DFT results

Nb2LiNaSe6 in R3 | MACE-MPA-0+D3(BJ) (machine-learned potential) | volume: 22.7 Å³ per atom
Ga2Pd2Ce in P4/nmm, under biaxial strain of +0.75% in the (110) plane | DFT-PBEsol | volume: 18.4 Å³ per atom
Yb2SO in P4/mmm, under biaxial strain of +1% in the (001) plane | DFT-PBEsol | volume: 17.8 Å³ per atom
ThCr2Si2-type Co2LaP2, under biaxial strain of +1% in the (110) plane | SevenNet-l3i5 (machine-learned potential) | volume: 16.2 Å³ per atom
Sn2ZnCdO6 in R3 | DFT-PBE | volume: 12.7 Å³ per atom
Hg2Cd2S3Se in P3m1, under biaxial strain of +2% in the (10-10) plane | DFT (LDA) | volume: 25.6 Å³ per atom
NbTiN2 in P2/m, under biaxial strain of +1.6% in the (001) plane | DFT-r2SCAN | volume: 10.4 Å³ per atom
wurtzite BN, -1% axial strain in the [1-100] direction | GFN1-xTB (tight binding) | volume: 5.9 Å³ per atom [lab value: unstrained BN (F-43m): volume = 5.91 Å³/atom (diffraction)]
Bi2Sb2SeTe5 in Cm, +1.5% axial strain in the [010] direction | PBE+D3(BJ) | volume: 31.8 Å³ per atom
C7Si5 in C2 | PET-MAD-S 1.6 (machine-learned potential) | volume: 9.7 Å³ per atom
CuC5N3H4S in P2_1, at 4 gigapascals | r²SCAN+rVV10 | volume: 9.7 Å³ per atom
TiSi in Cmmm, Cmmm symmetry prior to relaxation | DFT (LDA) | volume: 13.8 Å³ per atom
tetragonal TiPbO3, under biaxial strain of +1.5% in the (001) plane | DFT (LDA) | volume: 12.2 Å³ per atom [lab value: unstrained TiPbO3 (P4mm): volume = 12.62 Å³/atom (298 K, diffraction)]
Ba3SnNb2O9 in P4/mmm | DFT-r2SCAN | volume: 13.9 Å³ per atom
TiPbS3 in Pm-3m, at 3 gigapascals | DFT-r2SCAN | volume: 20.9 Å³ per atom
In2SbCl in R-3m, at 2 gigapascals | DFT-PBE | volume: 29.0 Å³ per atom